DFT results

trigonal NaAlSe₂ (space group #164) was studied in PET-OMat-S (machine-learned potential), where its volume per atom equals 22 Å^3/atom. When NaAlSe2 (C2/c) is measured, the volume is 24.88 Å³/atom (diffraction).
Within MACE-MPA-0 (machine-learned potential), Nb2GaC MAX phase (space group P63/mmc) (+1.5% biaxial strain in the (0001) plane) is found to have a volume per atom of 15 Å^3/atom.
Within DFT-PBEsol, orthorhombic NbRuPtCu (space group #47) is found to have a volume per atom of 14 Å^3/atom.
Within hybrid DFT (HSE06), trigonal KAgZrF₆ (space group #149) (pressurized to 20 GPa) is found to have a volume per atom of 13 Å^3/atom.
Within vdW-DF3-opt1, Pt5SnP (space group P4/mmm) is found to have a volume per atom of 16 Å^3/atom.
Within DFT (r2SCAN), tetragonal Rb₄K₂OTe₂ (space group #139) is found to have a volume per atom of 37 Å^3/atom.
monoclinic Ag₂HgSnSTe₃ (space group #8) (pressurized to 4 GPa) was studied in DFT-PBEsol, where its volume per atom equals 27 Å^3/atom.
cubic KAg₃ZrSe₄ (space group #215) (+0.8% uniaxial deformation along [110]) was studied in PET-OMat-S (machine-learned potential), where its volume per atom equals 31 Å^3/atom.